Calculated properties

PET-OMat-S+D3(BJ) (machine-learned potential) gives Sc2GaAlN4 in P4/mmm (-2.4% biaxial strain in the (001) plane) a strain energy per atom of 18.14 meV per atom and an avg. in-plane stress (+ = tension) of -12.53 GPa.
PBE0 predicts that zinc-blende GaSb in F-43m (+3.6% shear strain between [001] and [110]) has a calculated lowest direct bandgap of 1.303 eV, a strain energy per atom of 5.372 meV per atom and a shear stress component of 1.679 GPa. As measured, unstrained GaSb (zinc-blende, F-43m) has a band gap of 0.68 eV (direct).
HSE06 hybrid DFT predicts that Ge₉C in #160 ([0001] axis strained uniaxially by -0.8%) has a mean density of states in a window of roughly ±0.2 eV centred on E_F of 0.052 states/eV per atom, a strain energy per atom of 0.744 meV per atom and a tension-positive uniaxial stress of -1.446 GPa.
DD-r2SCANH gives CoSnF₆ in #148 a largest local spin magnetic moment μ_spin of 2.784 μ_B.
r2SCAN+SOC predicts that SrCaPt₂Ga in #44 ((010)-plane biaxial strain: -1%) has a mean density of states in a window of roughly ±0.2 eV centred on E_F of 0.352 states/eV per atom.
PET-OMat-S (machine-learned potential) predicts that Na2LiSb in P63/mmc has an elastic stiffness c44 of 12.95 GPa, a Poisson's ratio (Voigt–Reuss–Hill average) of 0.198, a v_L (polycrystal) of 3.971 km s⁻¹, a polycrystalline shear wave velocity of 2.437 km s⁻¹ and a Debye characteristic temperature from elastic data of 269.6 K.
HSE06+D3(BJ) gives MgTl₂Se₄ in #166 a calculated E_gap of 0.70 eV.
HSE06 hybrid DFT predicts that Rb₂TaSBr₅ in #107 has a calculated E_gap of 2.78 eV.
HSE06 hybrid DFT predicts that CaAu₂AgZn₂ in #164 (-3% (0001) biaxial strain, out-of-plane dimension fixed) (remark: without LO-TO splitting) has a highest optical phonon frequency at Γ of 204 cm^-1.
HSE06+BSE gives scheelite-type BaWO₄ in #88 (pressure: 4.5 GPa) a binding energy E_b of the lowest-energy direct exciton of 1.872 eV, an E_opt (first bright exciton) of 4.800 eV and a refractive index at 589 nm including excitonic effects of 1.976. In the lab, BaWO4 (I41/a) at ambient pressure shows a refractive index of 1.84.
GGA-PBEsol predicts that cuprite (Cu₂O) ([110] axis strained uniaxially by -1.5%) has a strain energy per atom of 0.127 meV per atom and a tension-positive uniaxial stress of -0.216 GPa.
r2SCAN+D3(BJ)-ATM predicts that MgLu₂SiO₆ in #148 (remark: doubtful) has a harmonic average of the effective mass of holes over crystal directions of 2.244 m_0.
GGA-PBEsol gives Ca₂LaRuO₆ in #2 (remark: not the ground state; without LO-TO splitting) a highest optical phonon frequency at Γ of 709 cm^-1.
GGA-PBEsol predicts that GaNbO4 in F-43m (+0.75% uniaxial strain along [110]) (remark: without LO-TO splitting) has a highest optical phonon frequency at Γ of 1011 cm^-1.
HSE12 gives TiHf2Nb3C3 in R3 (on the lattice of TiTa2Nb3C3) a calculated E_gap of 0.00 eV.
rMS-RPBEl predicts that Li₂HgSiSe₄ in #121 has a formation energy per atom of -0.71 eV atom⁻¹.
GGA-PBEsol gives CaAgSbO₄ in #82 (lattice parameters set to CaAgAsO₄ values) (remark: doubtful) a mean clamped-ion dielectric constant of 3.766 and a long-wavelength index of refraction (isotropic average) of 1.941.
PET-MAD-S 1.6+D3(BJ) (machine-learned potential) predicts that RbCs4AuP2 in R-3m has a K_0 of 17 GPa.
r2SCAN meta-GGA predicts that SnTaNbS₅O in #8 (remark: doubtful: the gap is so narrow that the bands may be inverted) has a harmonic average of the effective mass of holes over crystal directions of 0.384 m_0.
GGA-PBEsol predicts that MoPt₃Al₂ in #123 has a formation energy per atom of -0.72 eV atom⁻¹.
GGA-PBEsol predicts that NiAs-type AuSn (+2.4% (0001) biaxial strain, out-of-plane dimension fixed) (remark: without LO-TO splitting) has a highest optical phonon frequency at Γ of 158 cm^-1.
r2SCAN+D3(BJ)-ATM gives BeZn₄S₃Te₂ in #160 a formation energy per atom of -0.72 eV atom⁻¹.
HSE06 hybrid DFT gives YNiAl in #189 a calculated E_gap of 0.00 eV.
PET-OMat-S (machine-learned potential) gives EuLaPd₂Sb₂ in #164 an elastic stiffness c44 of 27.15 GPa, a Poisson's ratio (Voigt–Reuss–Hill average) of 0.323, a v_L (polycrystal) of 3.483 km s⁻¹, a polycrystalline shear wave velocity of 1.780 km s⁻¹ and a Debye characteristic temperature from elastic data of 201.3 K.
HSE06 hybrid DFT predicts that W₂NbSi₆ in #69 (remark: doubtful: it includes the strain energy of another functional's geometry) has a formation energy per atom of -0.41 eV atom⁻¹.
PET-MAD-S 1.6 (machine-learned potential) predicts that Cd₃SSe₂ in #157 has an isotropic average of the lattice thermal conductivity tensor at 300 K of 6.071 W m-1 K-1, a lattice contribution to the thermal conductivity normal to the c axis at 300 K of 5.880 W m-1 K-1, a c-axis lattice thermal conductivity at 300 K of 6.452 W m-1 K-1 and an average κ_L at 300 K (isotopically pure) of 6.215 W m-1 K-1.
PET-MAD-S 1.6 (machine-learned potential) predicts that In₃Al₂P₃As₂ in #44 ((001)-plane biaxial strain: -2%) (remark: without LO-TO splitting) has a highest optical phonon frequency at Γ of 434 cm^-1.
mBEEF predicts that BaMgTl3 in I-4m2 has a formation energy per atom of -0.38 eV atom⁻¹.
r2SCAN meta-GGA predicts that Pd₂PtAl in #123 has a ρ of 12.45 g/cm3, an average nearest-neighbor distance ⟨d_NN⟩ of 2.631 Å, a lattice parameter a of 2.842 Å, a c-axis length of 7.185 Å and an average distance from the Pt site to its 12 nearest neighbors of 2.839 Å.
r2SCAN meta-GGA predicts that SnGe2Si5 in R3m has a volume of 22.4 Å3/atom.
r2SCAN-L gives ScPt8 in I4/mmm a volume of 15.9 Å3/atom.
rev-vdW-DF2 gives SiC in #187 (+1% uniaxial deformation along [112̄0], cell otherwise fixed) a calculated E_gap of 1.54 eV. In the lab, unstrained SiC (6H, P63mc) shows a band gap of 3.02 eV (indirect).